[PW91] ordered WSe1.5S0.5, ultrathin sheet, isotropic in-plane strain of +0.5%: computed band gap = 1.69 eV
[GGA-PBE] low cristobalite (O2Si) (remark: doubtful): volume = 15.2 Å³/atom; vs measured: volume 14.36 Å³/atom (301 K, diffraction)